Computed values

| compound | symmetry | case | theory | remark | conduction band minimum below the vacuum level [eV] | lab value |
|---|---|---|---|---|---|---|
| AgBiAsI | R3m, no. 160 | (11-20) surface plane, thickness t = 12.5 Å | HSE06+D3(BJ) | doubtful: the cells may differ in a second way, such as a distortion that only some of them made, so their differences needn't come from the stated change | 3.93 | - |
| Al3P2As | I-4m2, no. 119 | (1 0 0) surface plane, thickness t = 7.9 Å | DFT-PBE | - | 4.30 | - |
| InGaO3 | R-3, no. 148 | (0001) surface plane, thickness t = 9.5 Å | DFT-PBE | - | 4.59 | - |
| paralaurionite (HPbOCl) | - | freestanding sheet, number of layers: 1 | LAK | - | 2.16 | - |
| InScO3 | R3c, no. 161 | (11-20) surface plane, thickness t = 5.5 Å | DFT (LDA) | - | 4.89 | - |
| cesium hexabromoplatinate(IV) | - | (110)-cut slab, slab thickness of about 8 Å, indexed in the ordered cell, Br atoms nearest the surface replaced with I | PW91 | - | 4.77 | - |
| Al2CS | R3m, no. 160 | (11-20) surface plane, thickness t = 8.6 Å | DFT-PBE | - | 3.98 | - |
| monoclinic gallium sesquisulfide | - | (0 1 0) surface plane, thickness t = 12.6 Å | DFT (LDA) | - | 4.70 | - |
| InGaSe2 | P-3m1, no. 164 | freestanding sheet, 2-layer stack | HSE06@PBE | - | 4.13 | - |
| BaFe2OS2 | Pmmn | (100) surface, 3.8 Å film | DFT-PBEsol | - | 4.08 | - |
| BaAl2Si2 | Pnma, no. 62 | (0 1 0) surface plane, thickness t = 4.3 Å | revPBE | - | 2.67 | - |
| alpha-cristobalite SiO2 | P41212 | (100) surface, 10.0 Å film | DFT-HSE06 | - | 4.75 | SiO2 (phase not stated): electron affinity = 0.9 eV |
| In4TeSe2S | - | sheet | revPBE+D3(BJ) | doubtful | 4.06 | - |
| In2AlN3 | Cmc21, no. 36 | (1 0 0) surface plane, thickness t = 10.3 Å | DFT-PBE | - | 4.36 | - |
| GeSiO4 | Cmmm | (100) surface, 15.2 Å film | PBEsol+D3 | - | 5.12 | - |
| Zn2SSe | R3m | (11-20) surface, 4.0 Å film | DFT-PBE | - | 3.37 | - |
| orthorhombic LaScO3 | Pnma | (001) surface, 11.3 Å film | HSE06+D3(BJ)-ATM | - | 1.30 | - |
| HgCd2S2Se | P3m1, no. 156 | (11-20) surface plane, thickness t = 6.3 Å | PBE+D4 | - | 4.23 | - |
| zinc-blende boron monophosphide | - | (1 1 0) surface plane, thickness t = 6.4 Å | vdW-DF-C09 | - | 5.07 | - |
| germanium(IV) selenide | I-42d, no. 122 | (1 1 0) surface plane, thickness t = 12.8 Å | DFT (LDA) | - | 4.93 | - |
| chromium trichloride | P3212, no. 153 | freestanding sheet, 2-layer stack | rev-vdW-DF2 | - | 5.03 | - |
| 6H-zinc(II) sulfide | - | (10-10) surface plane, thickness t = 7.8 Å | DFT-PBE | - | 4.17 | ZnS (phase not stated): electron affinity = 3.9 eV (300 K) |
| MoCoSi | F-43m, no. 216 | (1 1 0) surface plane, thickness t = 7.8 Å | DFT-r2SCAN | - | 4.73 | - |
| orthorhombic GeS | Pnma | sheet, 3 layers | DFT (LDA) | - | 3.85 | GeS (Pnma): electron affinity = 4.11 eV (photoemission ionisation energy minus band gap) |